First-principles data

## orthorhombic Rb3Ti3O(PO4)3(P2O7) [#29]
PBE+D3 results
a: 18.404 Å
b: 6.343 Å
c lattice constant: 14.886 Å
experiment: a = 18.297, b = 6.304, c = 14.794 Å (orthorhombic, single crystal, 296.15 K, single-crystal XRD, on the paper's own axes)

## Ruddlesden-Popper Ba2ZrS4
HSEsol results
a: 4.927 Å
c lattice constant: 15.602 Å
experiment: a = 4.854, c = 15.911 Å (single crystal, 100 K, single-crystal X-ray diffraction)